DFT results

* BiPbRb (P63mc, #186), biaxial ε∥ = +2%, (11-20) plane: DFT-HSE06 calculated band gap 0.40 eV
* InGa3Al2N6 (C222): WC directional harmonic mean hole mass ⟨1/mh*⟩⁻¹ 0.425 m_e
* COSe (R3m, #160), biaxial ε∥ = +1.5%, (10-10) plane: rVV10 (remark: doubtful) conduction-band effective mass 1.30 m_e
* HgCdCu4Cl8 (Amm2, #38): GFN1-xTB (tight binding) Debye temperature from elastic constants 136.7 K
* cubic BaPbO3 (Pm-3m): LAK V/N 16.4 A^3/atom [measured: BaPbO3 (C2/m): volume 15.47 Å³/atom (diffraction)]
* InY3N2 (P63/mmc, #194), pressurized to 8 GPa: PET-MAD-S 1.6 (machine-learned potential) V/N 17.6 A^3/atom
* Ca4Mg2As2BiSb (Cm, #8), -0.5% [001] uniaxial strain: DFT-r2SCAN conduction-band effective mass 0.33 m_e
* AlIn2P2As (I4/mmm, #139): DFT-r2SCAN (remark: without LO-TO splitting) top zone-centre optical mode 240 cm⁻¹
* C4H7BrINS2 (Cc, #9), pressurized to 3 GPa: r²SCAN+D3(BJ) longest center-to-vertex distance in the H coordination polyhedron 1.095 Å, volume strain εV -13.43 %
* MoTiS2Te2 (P-6m2, #187), biaxial ε∥ = +1.5%, (0001) plane: rev-vdW-DF2 magnetization M 0.04 μB/atom
* BiCoTa3 (P21/m, #11): DFT-HSE06 V/N 18.3 A^3/atom
* Co2SiGe (P21), on the lattice of Ru2SiGe: DFT-r2SCAN average nearest-neighbour interatomic distance 2.311 Å, mean distance d_avg of the 13 nearest atoms from the Co site 2.748 Å
* Ta8Ni3Pt (I4/m): r²SCAN-L (remark: doubtful: it includes the strain energy of another functional's geometry) configurational energy (P422 ordering taken as zero) 6.252 meV per atom
* CoIr2Mo (Cmcm, #63), biaxial ε∥ = +1.5%, (001) plane: DFT-r2SCAN unit-cell parameter a 5.492 Å, lattice parameter b 9.449 Å, lattice parameter c 4.237 Å, mass per unit volume 16.29 g/cc, average nearest-neighbour interatomic distance 2.615 Å, distance from cobalt to the closest atom in its first coordination shell 2.611 Å
* Rh5Hf (Cmmm, #65): DFT-PBEsol density of states N(E) averaged over approximately EF ± 0.2 eV 1.123 states/eV per atom
* La2WO6 (Pmn21), -2.25% biaxial strain in the (001) plane, other dimensions held: HISS calculated minimum direct band gap 5.147 eV